Calculated properties

Calculations on MnB₂ (space group P6/mmm, #191) ((112̄0) plane strained biaxially by -1.2%) with AM05 (remark: not the ground state) yield a near-Fermi-level density of states (DOS, window half-width ≈ 0.2 eV) of 0.337 states/eV per atom, a mean Fermi speed of 4.654 10⁵ m/s, a spin polarization around the Fermi energy of -4.50 % and a largest local spin magnetic moment μ_spin of 1.673 μB. Experimentally, unstrained MnB2 (P6/mmm) has an ordered moment of 2.6 μB (powder, for Mn, neutron diffraction).
Calculations on AlBNP (space group P3m1) with LDA yield an average volume per atom of 11.2 Å3/atom.